Calculated properties

r2SCAN + spin-orbit coupling gives hole-type charge carriers in C2H10Ce2F10N2 (space group C2/c) (remark: The holes are so heavy that they may hop rather than move in bands, which the calculation assumes) a highest power factor over relaxation time (300 K) of 4.9 ×10¹⁰ W/(m K² s), a highest power factor over relaxation time (600 K) of 5.6 ×10¹⁰ W/(m K² s) and a highest power factor over relaxation time (900 K) of 5.7 ×10¹⁰ W/(m K² s).

r2SCAN with HSE06 band edges gives a Va_Ga center in SrGa2O4 (space group P2_1/c) (4e site at (0.35, 0.14, 0.57), most favorable growth conditions for the defect) (remark: further charges may be stable) a formation energy with Fermi level at valence band top (charge +2) of 2.01 eV, a formation energy with Fermi level at valence band top (charge +1) of 3.06 eV, a formation energy with Fermi level at valence band top (charge 0) of 4.66 eV, a formation energy with Fermi level at valence band top (charge -1) of 6.46 eV, a formation energy with Fermi level at valence band top (charge -2) of 9.40 eV and a formation energy with Fermi level at valence band top (charge -3) of 12.06 eV.

DFT-r2SCAN predicts that Ba3Sc2Cr2As2O5 (space group I4/mmm) (remark: With all its spins parallel, the crystal lies 81 meV per spin above this order in r2SCAN, which is far more than in the model. So its spins don't follow the model, and none of these values can be relied on) has a Curie Weiss temperature of 1180 K.

r2SCAN+rVV10 predicts that ZnGa2TeSe3 (space group P1) has a rms displacement at 298 K (Zn, a) of 0.114 Å, a rms displacement at 298 K (Zn, b) of 0.112 Å, a rms displacement at 298 K (Zn, c) of 0.114 Å, a rms displacement at 298 K (Ga, a) of 0.105 Å, a rms displacement at 298 K (Ga, b) of 0.106 Å and a rms displacement at 298 K (Ga, c) of 0.100 Å.

DFT-r2SCAN gives Ir2Al3 (space group P-3m1) a field gradient Vzz (Ir) of -1.91 ×10²¹ V/m², a field gradient's asymmetry (Ir) of 0.00, a quadrupole coupling size (Ir) of 37.8 MHz and a highest NQR line (Ir) of 18.9 MHz.

r2SCAN + spin-orbit coupling predicts that Ti3FeCo2 (space group P-3m1) has an orbital moments (spins along c, Fe) of 0.021 μB and an orbital moments (spins along a, Fe) of 0.021 μB.

HSE06 + spin-orbit coupling predicts that hole-type charge carriers in BaSrPdO3 (space group C2/m) has a highest power factor over relaxation time (300 K) of 23 ×10¹⁰ W/(m K² s), a highest power factor over relaxation time (600 K) of 40 ×10¹⁰ W/(m K² s) and a highest power factor over relaxation time (900 K) of 50 ×10¹⁰ W/(m K² s).

r2SCAN+rVV10 predicts that ZnSnAs2 (space group P-4m2) has a rms displacement along one axis at 0 K (Zn) of 0.049 Å, a rms displacement along one axis at 0 K (Sn) of 0.039 Å and a rms displacement along one axis at 0 K (As) of 0.042 Å.

r2SCAN + spin-orbit coupling predicts that CaFe2P2 (space group I4/mmm) has an orbital moments (spins along [1 −1 0], Fe) of 0.050 μB and an orbital moments (spins along c, Fe) of 0.040 μB.

r2SCAN with HSE06 band edges gives a Te_i center in Y6TeO12 (space group R-3) (remark: further charges may be stable) an emission width at 300 K (hole capture at charge +3) of 0.78 eV.

r2SCAN + spin-orbit coupling gives MnNi4Al3 (space group R-3m) an orbital moments (spins along c, Mn) of 0.017 μB and an orbital moments (spins along a, Mn) of 0.015 μB.

r2SCAN + spin-orbit coupling gives Hf5CoSn3 (space group P63/mcm) a magnetic anisotropy constant of -0.15 MJ/m³ and a magnetic anisotropy energy of -0.17 meV per magnetic atom.

DFT-r2SCAN gives La2IrAgZn (space group P2_1/m) a field gradient Vzz (Ir) of -34.4 ×10²¹ V/m², a field gradient's asymmetry (Ir) of 0.55, a quadrupole coupling size (Ir) of 678 MHz and a highest NQR line (Ir) of 356 MHz.

r2SCAN+rVV10 predicts that Ca2AuP (space group R-3m) has a quadrupole coupling size (Au) of 67.5 MHz and a highest NQR line (Au) of 33.7 MHz.

DFT-r2SCAN gives PbAm2O2 (space group I4/mmm) a lowest plasmon of 14.55 eV and a daylight through a 10 nm film of 70 %.

DFT-r2SCAN predicts that Co4IrS8 (space group C2/m) has a field gradient Vzz (Ir) of 7.08 ×10²¹ V/m², a field gradient's asymmetry (Ir) of 0.42, a quadrupole coupling size (Ir) of 140 MHz and a highest NQR line (Ir) of 71.8 MHz.

HSE06 + spin-orbit coupling gives BaMgSi (space group Pnma) a undoped Seebeck coefficient (b, 300 K) of 14 μV/K.

DFT-r2SCAN gives Ho2O2S (space group P-3m1) a strongest Raman line percent of area of 33.

DFT-r2SCAN gives Na2IrTeO6 (space group R3) a sizes of spin moments (with spin-orbit coupling, Ir) of 0.32 μB and a net spin moment (with spin-orbit coupling) of 0.48 μB per formula unit.

r2SCAN+U predicts that La7AgMn8O23 (space group Pm) has a volume of 12.3 Å³ per atom.

r2SCAN+rVV10 with HSE06 band edges predicts that Mn on Ga's site in Ga2Te3 (space group Cc) (site 4a at 0 0.09 0, in the growth that favours it most) (remark: further charges may be stable) has a formation energy with Fermi level in mid gap of 0.11 eV.

HSE06 + spin-orbit coupling predicts that AgCuCdSnSe4 (space group I-4) has a undoped carriers of each sign (300 K) of 5.2e+13 per cm³ and a undoped carriers of each sign (900 K) of 6.5e+17 per cm³.

G0W0 and the Bethe-Salpeter equation, for the lowest exciton, which may be dark or indirect predicts that monoclinic LaVO4 (using the r²SCAN-relaxed structure) (remark: estimated for the indirect exciton, with the direct one at 4.00 eV) has a theoretical optical gap of 3.90 eV. Experiment gives it a band gap of 3.4 eV (monoclinic monazite, powder, 300 K, diffuse reflectance).

DFT-r2SCAN gives ScHf2Ti3 (space group P-62m) a mean Bader charge (Ti) of 0.21 e.

GW (G₀W₀@r2SCAN) predicts that AgCuCdSiS4 (space group I-4) has a theoretical least direct gap of 2.18 eV, a theoretical band gap with spin-orbit coupling of 2.16 eV and a theoretical least direct gap with spin-orbit coupling of 2.16 eV.

DFT-r2SCAN predicts that the 193Ir Mössbauer spectrum of MgZrIr2 (space group P4/mmm) has a quadrupole splitting (Ir) of -2.30 mm/s, a field gradient Vzz (Ir) of -14.9 ×10²¹ V/m² and a field gradient's asymmetry (Ir) of 0.00.

r2SCAN+rVV10 predicts that Tl2Hg2ZrCl6 (space group C2/m) has a field gradient's asymmetry (Tl) of 0.66, a field gradient Vzz (Hg) of 4.38 ×10²¹ V/m², a field gradient's asymmetry (Hg) of 0.89, a quadrupole coupling size (Hg) of 41.0 MHz and a highest NQR line (Hg) of 23.1 MHz.

DFT-r2SCAN predicts that the 197Au Mössbauer spectrum of BaCa4Au4 (space group P4_2/n) has a quadrupole splitting (Au) of -2.08 mm/s, a field gradient Vzz (Au) of -19.2 ×10²¹ V/m² and a field gradient's asymmetry (Au) of 0.37.

DFT-r2SCAN predicts that BaRuV2O8 (space group C2/m) has an effective density of valence states at 300 K of 1.9e+20 per cm³, a distance to the next valence band of its spin of 1.92 eV and a distance to the valence top of the other spin of 0.59 eV.

HSE06 + spin-orbit coupling gives electrons in CsCl-type CsBr (space group Pm-3m) a highest power factor over relaxation time (with a coefficient of at least 100 microvolt per K, 300 K) of 2.3 ×10¹⁰ W/(m K² s), a highest power factor over relaxation time (with a coefficient of at least 100 microvolt per K, 600 K) of 17 ×10¹⁰ W/(m K² s) and a highest power factor over relaxation time (with a coefficient of at least 100 microvolt per K, 900 K) of 48 ×10¹⁰ W/(m K² s).

DFT-r2SCAN gives the 197Au Mössbauer spectrum of CaAuZnSi2 (space group I-4m2) a quadrupole splitting (Au) of -1.32 mm/s, a field gradient Vzz (Au) of -12.5 ×10²¹ V/m² and a field gradient's asymmetry (Au) of 0.00.

DFT-r2SCAN gives Cs3Np2O7 (space group P2_1/m) a cohesive energy of 5.33 eV/atom and a density of 7.08 g/cm³.